Computed values

Compound & Symmetry & System & Method & Lattice constant a [Å] & Density [g/cm³] & Mean distance to the nearest neighbour [Å] & Shortest distance from Ba to its first shell of neighbours [Å] & Longest distance from Ba to its first shell of neighbours [Å] & Strain normal to the (111) plane [%] & experiment \\
\hline
Ba4Bi3 & I-43d & +0.75% biaxial strain in the (111) plane & r2SCAN & 10.70 & 6.384 & 3.572 & 3.571 & 4.106 & -0.717 & unstrained Ba4Bi3 (I-43d): a = 10.55 Å (single crystal, single-crystal X-ray diffraction) \\